With optB88-vdW, we obtain for Cs3K2AuSb2 [R-3m, no. 166] (under biaxial strain of +1.2% in the (0001) plane) a mean atomic volume of 42.6 Å3/atom. With DFT-r2SCAN, we obtain for YPd6Ga [P4/mmm, no. 123] a mean atomic volume of 15.9 Å3/atom. Calculations on CaIrO3-type MgGeO3 (under biaxial strain of +1% in the (100) plane) with CHGNet 0.3.0 (machine-learned potential) yield a mean atomic volume of 9.7 Å3/atom. In experiments on unstrained MgGeO3 (C2/c), the volume is 10.88 Å³/atom (293 K, diffraction). Calculations on Rb3NaAuICl2 [Pm] with DFT-r2SCAN yield a mean atomic volume of 37.1 Å3/atom.